{"compound": "AlYN2", "space_group": "P3m1, no. 156", "method": "PET-MAD-S 1.6+D3(BJ) (machine-learned potential)", "volume per atom [A^3/atom]": 14}
{"compound": "MoWTaP3", "space_group": "Pm, no. 6", "method": "LDA", "volume per atom [A^3/atom]": 14}
{"compound": "zinc-blende InP", "space_group": "F-43m", "method": "PBE", "volume per atom [A^3/atom]": 26, "experimental value": "volume 25.41 Å³/atom (diffraction)"}
{"compound": "ZrHfSi2O8", "space_group": "I-4, no. 82", "method": "PBE", "volume per atom [A^3/atom]": 10}